DFT results

We ran hybrid DFT (HSE06) on RhMgKF6 (space group Pnma) and found that its calculated band gap is 3.66 eV.

We ran DFT (r2SCAN) on tellurium dioxide (space group P2_1/c) and found that its volume is 16.1 Å³/atom. In the lab, TeO2 (P41212) shows a volume of 14.70 Å³/atom (diffraction).

When LaB2C4 (space group Cmmm) is calculated with DFT (PBE), the formation energy is -0.26 eV/atom.

We ran DFT (r2SCAN) on Cd2(HCO2)3(OH) (space group P1) and found that its magnetic moment is 0.00 μB/atom.

When KNa2Au3Bi2 (space group R-3m) is calculated with r2SCAN+rVV10, the formation energy is -0.36 eV/atom.

When MgSr2As2 (space group Cmc2_1) is calculated with r2SCAN+rVV10, the volume is 28.5 Å³/atom.

When Te6O11Cl2 (space group Cmcm) is calculated with r2SCAN+rVV10, the magnetic moment is 0.00 μB/atom.

When CsBr2F (space group P4/mmm) is calculated with r2SCAN+rVV10 with independent particles and HSE06's gap, the electronic permittivity by independent particles is 3.44, the spread of the onset of absorption between polarisations is 1.07 eV and the limiting solar efficiency of a film 500 nm thick is 0.2 %.

When IrPd2Te6 (space group P-31m) is calculated with r2SCAN+rVV10, from the optical spectrum, the plasma energy of the free electrons is 4.47 eV.

When LaNi4Zn (space group P-6m2) is calculated with DFT (PBEsol), the phonon-limited resistivity at 300 K along the best direction is 18.63 μΩ cm, the ratio of the highest to the lowest resistivity by direction is 1.61, the phonon-limited resistivity at 77 K by Ziman's formula is 4.09 μΩ cm, the rise of the phonon-limited resistivity with temperature at 300 K is 0.36 % per K, the Drude lifetime of the electrons at 300 K is 19.1 fs and the plasma energy in PBEsol is 3.21 eV.

We ran DFT (r2SCAN) on CdI2-type magnesium iodide (space group P-3m1) and found that its electron effective mass is 0.52 m_e.

When Hf3Tc3BeGe2 (space group P-62m) is calculated with DFT (PBEsol), the formation energy is -0.62 eV/atom.

We ran DFT (r2SCAN) on Re6CoGe (space group P-6m2) and found that its volume is 14.0 Å³/atom.

When In5CoLu (space group P4/mmm) is calculated with phonons alone in PBEsol, at 300 K, the mean free path of electrons at 300 K is 13.4 nm.

We ran hybrid DFT (HSE06) on YTl3F6 (space group Fm-3m) and found that its calculated band gap is 3.88 eV.

We ran DFT (PBE) on Ta5GeB2 (space group I4/mcm) and found that its lowest plasma frequency of any direction is 3.31 eV, its highest plasma frequency of any direction is 3.41 eV, its root-mean-square Fermi velocity is 4.33 10⁵ m/s, its resistivity times mean free path is 19.6 10⁻¹⁶ Ω m², its resistivity times mean free path, along the best axis is 18.5 10⁻¹⁶ Ω m² and its resistivity times mean free path, along the worst axis is 22.2 10⁻¹⁶ Ω m².

We ran r2SCAN+rVV10 on CdCs3I5 (space group I4/mcm) and found that its formation energy is -1.45 eV/atom.

When AlPt2Ca2 (space group C2/c) (wavelength: 633, thickness: 10) is calculated with DFT (PBEsol), the mean absorption of a small sphere in water from 700 to 1350 nm is 5.4 μm² per μm³ and the mean ε2 of the transitions between bands from 800 to 2500 nm is 38.8.

We ran DFT (r2SCAN) on RuReW5Ta3 (space group P4mm) and found that its formation energy is -0.19 eV/atom.

We ran DFT (r2SCAN) on NaAgSe (space group P4/nmm) (remark: without LO-TO splitting) and found that its highest zone-center phonon is 171 cm-1.

When SnCdSiS4 (space group I-4) is calculated with DD-RSH-CAM with spin-orbit coupling, the calculated band gap is 2.40 eV.

When Ba2Mg3SiAs2 (space group P63/mmc) is calculated with r2SCAN+rVV10, the volume is 28.1 Å³/atom.

When Na2N2O5 (space group P1) is calculated with DFT (r2SCAN), the largest longitudinal piezoelectric strain coefficient is 7.8 pC/N, the largest longitudinal piezoelectric stress coefficient is 0.17 C/m², the largest longitudinal piezoelectric voltage coefficient is 174.2 mV m/N, the hydrostatic piezoelectric coefficient is 3.3 pC/N and the largest piezoelectric shear coefficient is 14.9 pC/N.

When HgMg4Ca (space group Cmcm) is calculated with DFT (r2SCAN), the formation energy is -0.18 eV/atom.